Computed values

compound	symmetry	case	theory	remark	result	lab value
Y2CaGeO6	R-3, rhombohedral	-	DFT-PBEsol	-	elastic constant C13 43.80 GPa; elastic constant C33 191.9 GPa; elastic constant C44 49.82 GPa; Poisson's ratio (Voigt–Reuss–Hill average) 0.273; polycrystalline longitudinal sound velocity 6.318 km/s; v_t (polycrystal) 3.532 km/s	-
GeSi2	I-4m2, tetragonal	(001) in-plane biaxial strain of -1%	M11	-	computed electronic band gap 4.7 eV	-
Mg2Cs2Si2O7	P-31m, trigonal	-	DFT-PBEsol	-	conduction-band effective mass 0.38 m₀	-
ZnRuSr2O6	I4/m, tetragonal	-	DFT-PBEsol	-	computed electronic band gap 0.0 eV	-
InScGaN3	Imm2, orthorhombic	-	DFT (r2SCAN)	-	computed electronic band gap 1.7 eV	-
InTaO4 (indium tantalate)	Cmmm, orthorhombic	-	DFT (r2SCAN)	-	average volume per atom 12 Å³/atom	InTaO4 (P2/c): volume 11.98 Å³/atom (diffraction)
YSc5N6	P2/m, monoclinic	-	hybrid DFT (HSE06)	-	computed minimum direct band gap 0.949 eV	-
ordered Al0.5In0.375Ga0.125	P4/mmm, tetragonal	-	optB86b-vdW	-	computed electronic band gap 0.0 eV	-
AgPdPtHf	I-4m2, tetragonal	-	DFT (r2SCAN)	-	volumetric mass density 14.79 g/cm3; mean distance to the closest neighbouring atom 2.840 Å; unit-cell edge length a 4.097 Å; cell parameter along the c axis 7.867 Å; mean distance d_avg of the 12 nearest atoms from the Ag site 2.859 Å	-
Y2O2Te (yttrium oxytelluride)	I4/mmm, tetragonal	uniaxial [100] strain of -0.8%	hybrid DFT (HSE06)	-	computed electronic band gap 1.6 eV	-
Cu3AgPt	R3m, rhombohedral	-	MACE-MPA-0 (machine-learned potential)	-	wavenumber of the lowest-lying optical phonon at the Brillouin zone centre (negative if imaginary) 46.42 cm⁻¹	-
CuInSnSe4	I-4	-	DFT (r2SCAN)	-	average volume per atom 27 Å³/atom	-
Y2Cu2GeSn	P3m1, trigonal	-	DFT (r2SCAN)	-	formation energy from the elements -0.7 eV atom⁻¹	-
LiSnP	R-3m	-	hybrid DFT (HSE06)	-	computed electronic band gap 0.0 eV	-
Sn2Pb2MgS5	Imm2, orthorhombic	-	DFT-PBEsol	-	wavenumber of the lowest-lying optical phonon at the Brillouin zone centre (negative if imaginary) -65.53 cm⁻¹	-
Ir9Ti2Hf	P-3m1, trigonal	-	DFT-PBEsol	-	formation energy from the elements -0.8 eV atom⁻¹	-
AgTi3Mg2	P4/mmm, tetragonal	-	PET-OMat-S (machine-learned potential)	doubtful: the cell is unstable against strain in DFT	K_0 77 GPa	-
Ni2Mo	P6/mmm, hexagonal	-	PET-OMAD-S (machine-learned potential)	-	average volume per atom 12 Å³/atom	-
Hf5AlN4	I4/m	at 6 GPa	PET-MAD-S 1.6 (machine-learned potential)	without LO-TO splitting	maximum zone-center phonon frequency (no LO-TO splitting) 595 cm⁻¹	-
Hf2NSe	P63/mmc	-	SevenNet-0 (machine-learned potential)	without LO-TO splitting	maximum zone-center phonon frequency (no LO-TO splitting) 374 cm⁻¹	-
V2HfO	Cmmm, orthorhombic	-	MACE-MPA-0 (machine-learned potential)	doubtful: the cell is unstable against strain in DFT	K_0 146 GPa	-
AlGa2YN4	I-4, tetragonal	-	DFT (r2SCAN)	-	computed minimum direct band gap 2.961 eV	-
GaLuO3	R-3c, rhombohedral	-	DFT-PBEsol	doubtful	reciprocal of the direction-averaged inverse hole effective mass 1.076 m₀	-
AuNb7	P4/mmm, tetragonal	-	GFN1-xTB (tight binding)	without LO-TO splitting	maximum zone-center phonon frequency (no LO-TO splitting) 197 cm⁻¹	-
Zn2Ag2Y	I4/mmm, tetragonal	+2.4% equibiaxial strain in (110), other strain components zero	PET-OMat-S (machine-learned potential)	without LO-TO splitting	maximum zone-center phonon frequency (no LO-TO splitting) 200 cm⁻¹	-
Mg3ZnO4	Imm2	at 4 GPa	rigid-ion Morse (force field)	-	average volume per atom 11 Å³/atom	-
ZnAuTa2	Cmm2, orthorhombic	-	DFT-PBEsol	-	K_0 177 GPa	-
Cu5Si (pentacopper silicide)	P-62m, hexagonal	uniaxial [11-20] strain of -1%	PET-MAD-S 1.6 (machine-learned potential)	-	elastic strain energy 0.613 meV/atom; stress along the uniaxial loading direction (positive for tension) -1.634 GPa	-
Sr6ZrO8	Fm-3m	+4.5% uniaxial strain along [111], other dimensions held	DFT-PBEsol	-	wavenumber of the lowest-lying optical phonon at the Brillouin zone centre (negative if imaginary) 55.53 cm⁻¹; mean high-frequency relative permittivity 3.672; orientationally averaged refractive index in the long-wavelength limit 1.916; linear birefringence (e-ray index minus o-ray index) 0.019	-
Nb2SnSrO8	C2/m, monoclinic	-	HSE12s	-	wavenumber of the lowest-lying optical phonon at the Brillouin zone centre (negative if imaginary) 78.38 cm⁻¹	-
ordered PbGe0.25Sn0.75	Cmm2, orthorhombic	uniaxial [001] strain of +2.4%	DFT-PBEsol	without LO-TO splitting	maximum zone-center phonon frequency (no LO-TO splitting) 187 cm⁻¹	-
InB3N4	Cm	-1% biaxial strain in the (001) plane	AM05	-	computed electronic band gap 0.4 eV	-